Calculated properties

Crystal, Symmetry, Functional, Remark, Result, measured
InAlCrF6, C2, r2SCAN+U and HSE06, -, ion-clamped dielectric constant 2.36; ionic dielectric constant ε_ion 8.39; index of refraction 1.54; birefringence magnitude 0.012; reflectance in the transparent region below the gap 0.045; high-frequency polarizability α∞ 10.8 Å³ per formula unit, -
α-BiAsO₄, -, hybrid DFT (HSE06), -, ion-clamped dielectric constant 4.32; index of refraction 2.08; birefringence magnitude 0.071; reflectance in the transparent region below the gap 0.123; high-frequency polarizability α∞ 10.1 Å³ per formula unit, "refractive index 2.2 (rooseveltite, at 589 nm)"
HfS₂, P6₃/mmc, r2SCAN and r2SCAN+rVV10, has imaginary modes, ion-clamped dielectric constant 6.67; ionic dielectric constant ε_ion 16.1; index of refraction 2.58; birefringence magnitude 0.838; reflectance in the transparent region below the gap 0.195; high-frequency polarizability α∞ 11.5 Å³ per formula unit, "HfS2 (P-3m1): electronic permittivity 6.2 (in the basal plane), refractive index 2.49"
Sr₃MgTa₂O₉, P3̄m1, hybrid DFT (HSE06), -, ion-clamped dielectric constant 3.84; index of refraction 1.96; birefringence magnitude 0.021; reflectance in the transparent region below the gap 0.105; high-frequency polarizability α∞ 22.4 Å³ per formula unit, -
fenaksite (KNaFeSi₄O₁₀), -, hybrid DFT (HSE06), -, ion-clamped dielectric constant 2.40; index of refraction 1.55; birefringence magnitude 0.029; reflectance in the transparent region below the gap 0.046; high-frequency polarizability α∞ 17.8 Å³ per formula unit, "refractive index 1.56 (fenaksite, at 589 nm, middle principal value, natural sample)"
β-B₆O, -, hybrid DFT (HSE06), -, ion-clamped dielectric constant 5.40; index of refraction 2.32; birefringence magnitude 0.109; reflectance in the transparent region below the gap 0.159; high-frequency polarizability α∞ 7.26 Å³ per formula unit, -
Mg3N2, R-3c, hybrid DFT (HSE06), -, ion-clamped dielectric constant 5.19; index of refraction 2.28; birefringence magnitude 0.170; reflectance in the transparent region below the gap 0.152; high-frequency polarizability α∞ 8.32 Å³ per formula unit, "Mg3N2 (Ia-3): refractive index 2.3 (film, at 886 nm, spectroscopic ellipsometry)"
Ca₂Bi₂Se₅, P3̄m1, r2SCAN and r2SCAN+rVV10, -, ion-clamped dielectric constant 9.14; ionic dielectric constant ε_ion 19.1; index of refraction 3.02; birefringence magnitude 0.505; reflectance in the transparent region below the gap 0.253; high-frequency polarizability α∞ 43.6 Å³ per formula unit, -
CeH₂CP₂O₆, C2/m, hybrid DFT (HSE06), -, ion-clamped dielectric constant 3.41; index of refraction 1.85; birefringence magnitude 0.159; reflectance in the transparent region below the gap 0.088; high-frequency polarizability α∞ 15.1 Å³ per formula unit, -
KSbF4, Pmmn, DFT (r2SCAN), -, ion-clamped dielectric constant 2.37; ionic dielectric constant ε_ion 6.62; index of refraction 1.54; birefringence magnitude 0.014; reflectance in the transparent region below the gap 0.045; high-frequency polarizability α∞ 7.92 Å³ per formula unit, -
Rb4CdV5O15Cl, P4, hybrid DFT (HSE06), -, ion-clamped dielectric constant 3.12; index of refraction 1.77; birefringence magnitude 0.175; reflectance in the transparent region below the gap 0.077; high-frequency polarizability α∞ 46.1 Å³ per formula unit, -
Ba₃SrTa₂O₉, P6₃/m, hybrid DFT (HSE06), -, ion-clamped dielectric constant 3.55; index of refraction 1.88; birefringence magnitude 0.084; reflectance in the transparent region below the gap 0.094; high-frequency polarizability α∞ 27.2 Å³ per formula unit, -